With mBEEF, we obtain for a Si(Sc)[0] center in V-phase Sc2AlSi2 (supercell size: 30 atoms, reference: pure elements) (remark: doubtful: it includes the strain energy of another functional's geometry) a formation energy of 3.9 eV.
Calculations on a V(Nb)[0] center in Ti4NbC3N2 (R-3m, #166) (simulation box of 40 atoms) with r2SCAN+SOC yield a density of states within about 0.4 eV of the Fermi level of 0.238 states/eV per atom.
Calculations on a Sr(K) center in K2LiNiF6 (Fm-3m, #225) (sublattice concentration 1/6) with hybrid DFT (HSE06) yield a substitution energy of -5.1 eV.
Calculations on a V(Pd)[0] center (next to 9 Pd and 3 Pt) in Pt2Pd5 (C2/m, #12) (Pd-rich limit, 28-atom supercell) with N12 (remark: doubtful: it includes the strain energy of another functional's geometry) yield a formation energy of 1.6 eV.
With DFT (r2SCAN), we obtain for Mg3ZnW4N8 (C2/m, #12) a calculated band gap of 0.9 eV.
With DD-r2SCANH, we obtain for Se substituting for Te (next to 1 Ag and 2 In) in AgIn5Te8 (P-42m) (1 in 16) a calculated widest gap near the Fermi level of 1.150 eV and a calculated gap between filled and empty levels of 1.150 eV. In the lab, undoped AgIn5Te8 (P-42m) shows a band gap of 1.11 eV (optical).
Calculations on a PtPdSi2(010) slab (P2_1/m, #11) (5.3 Å thick layer) with DFT-LDA yield a density of states within about 0.2 eV of the Fermi level of 0.413 states/eV per atom.
Calculations on a N(S) center (site 3 of 5) in NbW3S5Te3 (P3m1, #156) (sublattice concentration 1/15) with rev-vdW-DF2 (remark: doubtful: it includes the strain energy of another functional's geometry) yield a substitution energy of 1.7 eV.
With DFT-LDA, we obtain for TaCoAl5 (P4/mmm, #123) a density of states within about 0.4 eV of the Fermi level of 0.486 states/eV per atom.
With hybrid DFT (HSE06), we obtain for Ti7WSn2C4P2 (P3m1, #156) (middle pair) a density of states within about 0.4 eV of the Fermi level of 0.315 states/eV per atom.
With DFT (r2SCAN), we obtain for CaPt2GeSi (P4/nmm, #129) a density of states within about 0.4 eV of the Fermi level of 0.426 states/eV per atom.
Calculations on a V2AlC(11-20) slab (R3m, #160) (7.2 Å thick layer) with hybrid DFT (HSE06) yield a calculated band gap of 0.0 eV. In the lab, bulk V2AlC (MAX phase) shows a band gap of 0 eV (metallic, no gap).
Calculations on the (100) surface of Ga4AlP4As (I-4m2) (7.8 Å film) with r2SCAN+D3(BJ) yield a calculated smallest direct gap of 1.918 eV.
With HISS, we obtain for a FePdSb4(010) slab (P2_1/c, #14) (9.5 Å thick layer) (remark: doubtful: the cells may differ in a second way, such as a distortion that only some of them made, so their differences needn't come from the stated change) a work function of 4.7 eV.
Calculations on CaLaPt4In2 (P-6m2, #187) with DFT (r2SCAN) yield a lattice constant a of 4.604 Å and a lattice constant c of 9.220 Å.
Calculations on a neutral Ge-on-As antisite in SrRh6GeAs3 (P-6m2) (33-atom cell) with DFT (r2SCAN) yield a density of states within about 0.4 eV of the Fermi level of 0.437 states/eV per atom.